First-principles data

crystal & space group & case & functional & V/N [Å^3/atom] & experiment \\
\hline
rhombohedral COSe & R3m, #160 & - & SevenNet-l3i5+D3(BJ) (machine-learned potential) & 26.6 & - \\
monoclinic Y$_2$ZnPtO$_6$ & C2/m, #12 & - & SevenNet-l3i5+D3(BJ) (machine-learned potential) & 12.0 & - \\
rhombohedral GdYSb$_2$ & R$\bar{3}$m, #166 & - & PBEsol & 29.0 & - \\
WC-type MoP & - & biaxial ε$_∥$ = +2%, (11$\bar{2}$0) plane & MS1 & 14.7 & unstrained MoP (P-6m2): volume = 14.35 Å³/atom (diffraction) \\
tetragonal Hf$_4$MoSi$_3$ & I4/mcm, #140 & biaxial ε$_∥$ = +1.6%, (110) plane & r2SCAN & 17.6 & - \\
monoclinic C$_6$H$_{18}$Si$_2$Se & C2/c, #15 & - & r2SCAN+D3(BJ) & 10.1 & - \\
monoclinic Nb$_4$Pd$_4$Si$_3$Ge & Pm, #6 & -2.4% uniaxial strain parallel to [010] & PET-OMAD-S (machine-learned potential) & 14.9 & - \\
tetragonal Mn$_2$IrNi$_3$Ga$_2$ & P$\bar{4}$m2, #115 & - & PET-OMat-S (machine-learned potential) & 12.6 & - \\